DFT results

| compound | symmetry | case | functional | remark | ΔH_f [eV atom⁻¹] | expt. |
|---|---|---|---|---|---|---|
| Co₂Ni₃ | Immm | - | GGA-PBEsol | - | 0.00 | - |
| HfSeTe | P3m1 | - | MACE-MPA-0 (machine-learned potential) | doubtful: it includes the strain energy of another functional's geometry | -1.08 | - |
| Pt₃S₂Se₄ | C2/m | - | GGA-PBE | doubtful: it includes the strain energy of another functional's geometry | -0.35 | - |
| Al2GaNb3N8 | Pm | - | rev-vdW-DF2 | - | -0.93 | - |
| ZnSiN₂ | P3m1 | - | GGA-PBE | - | -0.43 | - |
| PtPdSi₂ | P2₁/m | - | GGA-PBE | - | -0.60 | - |
| Ni₃Cl₅Br | Cm | - | GGA-PBEsol | doubtful: it includes the strain energy of another functional's geometry | -0.64 | - |
| H₂Zn₄AsPO₁₀ | P1 | - | r²SCAN | doubtful: it includes the strain energy of another functional's geometry | -1.70 | - |
| CSi₃ | P3m1 | - | PET-OMAD-S (machine-learned potential) | - | 0.24 | - |
| ordered Hf₀.₇₅Zr₀.₂₅O₂ | P1 | - | r2SCAN+D3(BJ)-ATM | - | -3.80 | - |
| FeB | Cmcm | - | GGA-PBE | - | -0.38 | FeB (Pnma): formation enthalpy = -17 kcal/mol (298 K) |
| Cs₄SnTe₃S | R3m | - | GGA-PBEsol | - | -0.85 | - |
| Al₃AsP₂ | Cmc2₁ | - | r2SCAN+D3(BJ)-ATM | - | -0.68 | - |
| SnCN₂H₅I₃ | Amm2 | - | PBEsol+D3 | - | -0.66 | - |
| HfZrN₂I₂ | R3m | 2D slab, 1 layer | LDA | doubtful: it includes the strain energy of another functional's geometry | -2.01 | - |
| ZrMo₂WTe₈ | Pm | - | rVV10 | - | -0.22 | - |
| tetragonal SiS₂ | - | - | PET-OMAD-S (machine-learned potential) | - | -0.66 | SiS2 (Ibam): formation enthalpy = -250 kJ/mol, or -0.88 eV/atom (298 K, thermochemical tables) |
| ordered Sc₀.₅In₀.₅N | P4/mmm | - | r²SCAN | doubtful: it includes the strain energy of another functional's geometry | -1.02 | - |
| ScNbC₂ | R3̄m | - | rev-vdW-DF2 | doubtful: it includes the strain energy of another functional's geometry | -0.74 | - |
| Bi2Sb2SeSTe4 | - | sheet | GGA-PBE | - | -0.23 | - |
| HfZrBr₄Cl₄ | P2 | - | PBE+D3(BJ) | - | -1.79 | - |
| TlGaSe₂ | I4/mcm | - | GGA-PBEsol | - | -0.53 | - |
| ordered CdTe₀.₇₅Se₀.₂₅ | Pm3̄m | - | GGA-PBEsol | - | -0.29 | - |
| ordered W₀.₅Mo₀.₅Te₂ | Pm | 2D slab, 1 layer | LDA | doubtful: it includes the strain energy of another functional's geometry | -0.15 | - |